Compound	Space group	Case	Functional	Remark	Result	measured
Al	Fm-3m	-	r2SCAN	-	cell volume per atom 15.9 Å3/atom	volume 16.60 Å³/atom (diffraction)
CeNiGe	P63/mmc	-	MN12-SX	-	strong-absorption onset (α = 10 μm⁻¹) 0.514 eV; optical reflectivity at a wavelength of 589 nm 58.54 %; index of refraction at 589 nm 3.184; extinction coefficient at 589 nm 3.635; index of refraction at 193 nm 1.867; extinction coefficient at 193 nm 2.196	-
CrSnO2	P63/mmc	spins up-down-up-down	PBEsol	-	largest atomic spin magnetic moment 2.830 μB; ΔE relative to the FM-initialised state 3.466 meV per Cr atom; mean density of states in a window of roughly ±0.4 eV centred on E_F 0.183 states/eV per atom	-
Mn₂Mo₂Cr₃Ru	Pmmm	at 3 GPa	BEEF-vdW	doubtful	calculated energy band gap 0.00 eV	-
CoNiAgCu	Pmm2	+1% uniaxial strain along [001]	TM	-	net spin moment 0.53 Bohr magnetons per atom	-
Sc2Rh4Zn2B	I4/mmm	-	HSE06	doubtful: it includes the strain energy of another functional's geometry	formation energy from the elements -0.90 eV atom⁻¹	-
Au2GeSe3	Cc	-	r2SCAN	-	formation energy from the elements -0.14 eV atom⁻¹	-
BiInO3	Pna21	+1.5% biaxial strain in the (100) plane	r2SCAN	-	median energy of optical transitions 6.418 eV; strain energy per atom 2.066 meV per atom; average of the two in-plane principal stresses (tension taken as positive) 1.807 GPa	-